{"compound": "KScZr2O6", "space_group": "Amm2", "method": "SevenNet-l3i5 (machine-learned potential)", "lowest ω_opt(Γ) (< 0 if imaginary) [cm⁻¹]": -39.84}
{"compound": "ZnMgO2", "space_group": "Pmc21", "system": "+2% axial strain along [100] at fixed cross-section", "method": "rigid-ion Morse (force field)", "lowest ω_opt(Γ) (< 0 if imaginary) [cm⁻¹]": 102.4}
{"compound": "Al2GaInP4", "space_group": "R3m", "system": "-3% (0001) biaxial strain, out-of-plane dimension fixed", "method": "PBEsol", "lowest ω_opt(Γ) (< 0 if imaginary) [cm⁻¹]": 46.43}
{"compound": "c-BN", "system": "+1.5% (111) biaxial strain", "measured": "unstrained BN (hexagonal layered (hBN), P63/mmc): size of the birefringence = 0.9 (single crystal, at 250 nm, optically negative, imaging spectroscopic ellipsometry); unstrained BN (zincblende, F-43m): electronic permittivity = 4.5, refractive index = 2.1", "method": "PBEsol", "lowest ω_opt(Γ) (< 0 if imaginary) [cm⁻¹]": 995.6, "direction-averaged optical dielectric constant": 4.653, "n_avg (long-wavelength limit, mean over directions)": 2.157, "double refraction (ne − no)": -0.025}